Computed values

In the lab, unstrained SiO2 (P43212) shows a volume of 13.22 Å³/atom (293 K, diffraction). At the non-SCC DFTB (tight binding) level, keatite (silicon dioxide) (under uniaxial strain of -0.75% in the [001] direction) shows an average volume per atom of 13 Å3/atom. According to r2SCAN, NdAuIn3 (I4mm, No. 107) has a net spin moment of 0.7 μ_B/atom. According to TM, BaLa2Co (R-3m, No. 166) has an average volume per atom of 36 Å3/atom. According to r2SCAN, Nb2TaVSi4Sb4 (I4mm, No. 107) has a ρ of 7.894 g/cm^3, a mean nearest-neighbour distance of 2.669 Å, an a of 5.136 Å, a c-axis length of 16.22 Å and an avg. NN distance at the Si site (8 neighbors) of 2.609 Å. According to PBEsol, RuCo2NiRhAl5 (Amm2, No. 38) has a net spin moment of 0.0 μ_B/atom. According to PBEsol, BaLuP2O8 (P-3m1) (-1% biaxial strain in the (0001) plane) has an average volume per atom of 15 Å3/atom. According to MACE-MPA-0 (machine-learned potential), NbAg3 (Fm-3m, No. 225) has a heat of formation of 0.4 eV/atom. According to PBEsol, Mn2HfZr2S8 (C2/m) has a heat of formation of -1.2 eV/atom. When unstrained Fe3O4 (Fd-3m) is measured, the ordered moment is 3.82 μB (for Fe, A site, polarized neutron diffraction). According to MS-PBEl, magnetite (Fe3O4) (Fd-3m) (+2% uniaxial strain along [110]) has a near-Fermi-level density of states (DOS, window half-width ≈ 0.4 eV) of 0.308 states/eV per atom, a spin polarization P close to the Fermi level of -86.75 % and a maximum atom-resolved spin moment of 3.773 μ_B. Measurements on AlSb (F-43m) find a formation enthalpy of -50.4 kJ/mol. At the WC level, aluminum antimonide (AlSb) (Pa-3, No. 205) shows a heat of formation of -0.1 eV/atom. According to rVV10, C7H7ClN2S (P-1, No. 2) (2 GPa) (remark: doubtful) has an effective mass of electrons of 2.53 m_e. According to r2SCAN, RbCd4P2Sb (R-3m, No. 166) has a heat of formation of -0.3 eV/atom.